First-principles data

formula & space group & measured & theory & result \\
\hline
M-type gadolinium orthotantalate & C2/c, #15 & - & DFT (r2SCAN) & shear modulus 73 GPa; Young's modulus 190 GPa \\
GdInO3 & P63cm & volume = 14.27 Å³/atom (273 K, diffraction) & DFT (r2SCAN) & volume 14 Å³ per atom \\
NbTaCu6Se8 & F-43m, #216 & - & DFT (r2SCAN) & net spin moment 0.0 μB/atom \\
ZnCo2Ge & Fm-3m, #225 & - & DFT (r2SCAN) & mass per unit volume 9.22 g/cm^3; E_compound − E_competing phases 50 meV per atom; cohesive energy Ec 3.73 eV/atom; electronic DOS g(EF) 0.34 per eV per atom \\